{"formula": "LaCoAl4", "sg": "Pmma, no. 51", "xc": "MACE-MPA-0 (machine-learned potential)", "volume [Å³ per atom]": 18.2, "lab value": "volume 18.40 Å³/atom (diffraction)"}
{"formula": "Ta4Pb4C5Ge3", "sg": "P3m1, no. 156", "xc": "LDA", "density of states within about 0.4 eV of the Fermi level [states/eV per atom]": 0.554}
{"formula": "beta-Ge3N4", "sg": "P63/m", "xc": "r2SCAN", "volume [Å³ per atom]": 12.3}
{"formula": "AgCd2GaO4", "sg": "P2/m, no. 10", "xc": "PBEsol", "energy of formation [eV per atom]": -1.01}
{"formula": "WAs", "sg": "I4_1md, no. 109", "xc": "LDA", "density of states within about 0.2 eV of the Fermi level [states/eV per atom]": 0.625, "mean Fermi velocity [10⁵ m/s]": 4.133}
{"formula": "PbRuO4", "sg": "Cmmm, no. 65", "case": "external pressure of 12 GPa", "xc": "PBE", "density of states within about 0.4 eV of the Fermi level [states/eV per atom]": 0.334, "largest spin moment on one atom [μB]": 1.312}
{"formula": "K2SnF4", "sg": "I4/mmm, no. 139", "xc": "PBEsol", "density [g/cm³]": 3.115, "mean distance to the nearest neighbour [Å]": 2.363, "lattice constant a [Å]": 4.654, "lattice constant c [Å]": 13.43, "mean distance from the Sn site to its 6 nearest neighbours [Å]": 2.322}
{"formula": "CuZr", "sg": "Cm, no. 8", "case": "biaxially strained by -0.5% in the (001) plane", "xc": "r2SCAN", "longest distance from Zr to its first shell of neighbours [Å]": 3.325, "strain normal to the (001) plane [%]": 0.573}
{"formula": "ordered Cd0.5Zn0.5S", "sg": "R3m, no. 160", "xc": "PBE", "bulk modulus [GPa]": 59}
{"formula": "W2CuAl5", "sg": "P4/mmm, no. 123", "case": "biaxially strained by -1.6% in the (110) plane", "xc": "PET-MAD-S 1.6 (machine-learned potential)", "energy relative to the unstrained cell [meV/atom]": 9.568, "mean in-plane stress, positive in tension [GPa]": -6.746}
{"formula": "ordered Ge0.2Si0.8C", "sg": "P3m1, no. 156", "xc": "PBE", "volume [Å³ per atom]": 10.8}
{"formula": "ordered AlSe0.5S0.5", "sg": "P-6m2, no. 187", "xc": "PBE+D3(BJ)", "static permittivity": 8.3}
{"formula": "TiSi2O6", "sg": "C2, no. 5", "case": "(001) biaxial strain, ε∥ = +1.6%, ε⊥ = 0", "xc": "PET-MAD-S 1.6+D3(BJ) (machine-learned potential)", "energy relative to the unstrained cell [meV/atom]": 1.381, "mean in-plane stress, positive in tension [GPa]": 0.898}
{"formula": "BiF5", "sg": "P6_3/mmc, no. 194", "xc": "optB88-vdW", "volume [Å³ per atom]": 16.1, "lab value": "BiF5 (I4/m): volume 15.26 Å³/atom (diffraction)"}
{"formula": "PtGe4STe4", "sg": "Cm", "xc": "PBE", "remark": "doubtful: it includes the strain energy of another functional's geometry", "energy of formation [eV per atom]": -0.12}
{"formula": "Gd2MnIn2Ga6", "sg": "P4/mmm, no. 123", "xc": "PBE+U", "lattice constant a [Å]": 4.487, "lattice constant c [Å]": 11.23}
{"formula": "NaFeO2", "sg": "P41212", "case": "started as P41212", "xc": "PBEsol", "remark": "not the ground state", "net moment [μB per atom]": 1.25, "lab value": "NaFeO2 (R-3m): saturation moment per atom 1.25 μB (in a saturating field, pulsed-field magnetization to 25 T)"}
{"formula": "ordered In0.5Al0.5Sb", "sg": "P3m1, no. 156", "case": "-1% axial strain in the [11-20] direction", "xc": "PBEsol+D3(BJ)", "remark": "doubtful: the gap is so narrow that the bands may be inverted", "hole mass (harmonic mean over directions) [m_e]": 0.068}
{"formula": "Ga3Al2NAs4", "sg": "R3m, no. 160", "xc": "MACE-MPA-0 (machine-learned potential)", "energy of formation [eV per atom]": -0.26}
{"formula": "Ga2AlP3", "sg": "I-4m2, no. 119", "case": "biaxially strained by -1.6% in the (001) plane", "xc": "PBE", "strain normal to the (001) plane [%]": 1.410}
{"formula": "sphalerite (ZnS)", "case": "+4.5% [110]/[001] shear strain", "xc": "WC", "lowest optical phonon at the zone centre (negative if imaginary) [cm⁻¹]": 284.7}
{"formula": "SiTa", "sg": "P6_3/mmc, no. 194", "xc": "SevenNet-l3i5 (machine-learned potential)", "remark": "doubtful: it relaxed to a cell whose proportions differ from the given one's by over 8%", "bulk modulus [GPa]": 180}
{"formula": "Li4Cd2SnGeS8", "sg": "Pm, no. 6", "case": "external pressure of 0.5 GPa", "xc": "PBE0@PBE", "calculated band gap [eV]": 3.92}
{"formula": "HfTe2", "case": "sheet, +3% biaxial strain in its plane", "xc": "PW91", "electron affinity [eV]": 4.78}
{"formula": "Au2Sb", "sg": "P4/nmm, no. 129", "xc": "PBE", "volume [Å³ per atom]": 21.5}
{"formula": "ordered Ge0.625Si0.375", "sg": "Cm, no. 8", "case": "biaxially strained by +1% in the (001) plane", "xc": "PBEsol", "volume [Å³ per atom]": 22.1}
{"formula": "LiSrTiH6", "sg": "F-43m, no. 216", "case": "-1% axial strain in the [111] direction", "xc": "PBEsol", "volume [Å³ per atom]": 12.0}
{"formula": "NaZrAl4", "sg": "Pm, no. 6", "xc": "PET-MAD-S 1.6 (machine-learned potential)", "energy of formation [eV per atom]": -0.03}
{"formula": "ordered Si0.5Sn0.5", "sg": "I-4m2, no. 119", "case": "external pressure of 3 GPa", "xc": "GFN1-xTB (tight binding)", "volume [Å³ per atom]": 18.4}
{"formula": "Pt2SSe3", "case": "sheet", "xc": "PBEsol", "lattice constant a [Å]": 3.655, "lattice constant b [Å]": 6.333, "mean distance to the nearest neighbour [Å]": 2.441, "height between the outermost atoms [Å]": 2.670, "shortest distance from S to its first shell of neighbours [Å]": 2.387, "longest distance from S to its first shell of neighbours [Å]": 2.402}
{"formula": "GaBAs2", "sg": "P3m1, no. 156", "xc": "PBEsol", "elastic Debye temperature [K]": 421.4}
{"formula": "westerveldite (FeAs)", "xc": "r2SCAN", "largest spin moment on one atom [μB]": 1.676, "lab value": "ordered moment 0.51 μB (MnP type, for Fe, double helix)"}